When a (0001)-cut slab of ordered Mg0.25Cd0.75 (film thickness ~10 Å) is calculated with PBEsol, the work function is 4.07 eV.
When an ultrathin sheet of zirconium silicon telluride (ZrSiTe) in #129 (1L) is calculated with r2SCAN+D3(BJ) (remark: doubtful), the work function is 4.85 eV.
We ran PBE on a TaWMo(100) slab in #42 (6.4 Å thick) and found that its work function is 3.98 eV.
When a TaW2(100) slab in #69 (8.0 Å thick) is calculated with PBE (remark: doubtful: the cells may differ in a second way, such as a distortion that only some of them made, so their differences needn't come from the stated change), the work function is 4.08 eV.
We ran AM05 on a HfWCo2Si2(010) slab in #26 (14.1 Å thick) and found that its work function is 3.45 eV.
We ran PBE on a (110)-cut slab of NiPt (~8 Å thick ({100} of the parent cubic lattice)) and found that its work function is 5.25 eV.
When the (10-10) surface of TaW2N3 in P-62c (8.7 Å film) is calculated with PBE, the work function is 4.38 eV.
We ran PBEsol on the (111) surface of AuCu3-type ScIn3 in Pm-3m (5.1 Å film) and found that its work function is 3.84 eV.
We ran PBE on the (111) surface plane of elemental ruthenium (Ru) in #225 (13.0 Å thick) and found that its work function is 4.98 eV. In experiments on Ru (P63/mmc), the work function is 4.52 eV (mean of literature values, surface cleanliness less certain).
When a ScYN2(110) slab in #123 (11.7 Å thick) is calculated with PBEsol, the work function is 3.26 eV.
When the (100) surface of ZrTiGe2Si2 in C2 (6.6 Å film) is calculated with r²SCAN, the work function is 4.14 eV.
We ran PBEsol on a MnFeNi(110) slab in #107 (5.2 Å thick) and found that its work function is 4.50 eV.
We ran PBEsol on a RhCo(11-20) slab in #187 (7.9 Å thick) and found that its work function is 4.53 eV.
We ran r2SCAN+rVV10 on a sheet of C in R-3m (4 layers) (remark: doubtful) and found that its work function is 4.31 eV. In experiments on C (graphene, P63/mmc), the work function is 4.39 eV (monolayer, threshold X-PEEM).
We ran r²SCAN on a TiWGe2Si2(110) slab in #22 (8.2 Å thick) and found that its work function is 4.27 eV.
We ran PBEsol on the (100) surface of ZrTiSi2 in Pmn21 (5.6 Å film) and found that its work function is 3.96 eV.
We ran PBE on a L10 FeNi(110) slab (8.7 Å thick) and found that its work function is 4.57 eV.
When a CoNi2Si6(10-10) slab in #164 (6.6 Å thick) is calculated with r²SCAN, the work function is 4.90 eV.
When the (110) surface of Nb4PBr in P4mm (7.1 Å film) is calculated with PBE, the work function is 4.30 eV.
We ran PBE on the (110) surface of TiNbSi4 in F222 (8.3 Å film) and found that its work function is 4.20 eV.
We ran PBE on a (001)-cut slab of dicopper antimonide (Cu2Sb) (approximately 12 Å thick, with As on the outermost Sb sites) and found that its work function is 4.50 eV.
When a (001)-cut slab of Y2Al3As2 (approximately 14 Å thick, indexed in the unit cell of the ordered structure) is calculated with PBEsol, the work function is 3.68 eV.
When a NiCuAl(110) slab in #44 (10.5 Å thick) is calculated with PBE, the work function is 4.77 eV.
We ran r²SCAN on a pyrite-type palladium diselenide(110) slab (6.7 Å thick) and found that its work function is 5.06 eV. Experimentally, PdSe2 (puckered pentagonal layered, Pbca) has a work function of 4.88 eV (film, 20 layers, Kelvin probe force microscopy).
When a sheet of Sb2TaNbS8 is calculated with PBEsol, the work function is 5.64 eV.
We ran LDA on a B1 manganous oxide(001) slab (13.3 Å thick) (remark: not the ground state) and found that its work function is 2.82 eV.
When a (110)-cut slab of elemental tantalum (Ta) (film thickness ~9 Å) is calculated with MS2, the work function is 4.90 eV.
We ran PBEsol on a Si3C(110) slab in #44 (12.9 Å thick) and found that its work function is 4.55 eV.
We ran PBE on the (100) surface of PdZnAl4 in I422 (12.4 Å film) and found that its work function is 4.28 eV.
We ran PBE on a NbReSi(10-10) slab in #189 (17.7 Å thick) and found that its work function is 4.58 eV.
When an AlW2(001) slab in #69 (13.1 Å thick) is calculated with PBEsol, the work function is 5.63 eV.
We ran LDA on a Ge2SiC(100) slab in #31 (4.6 Å thick) (remark: doubtful) and found that its work function is 4.85 eV.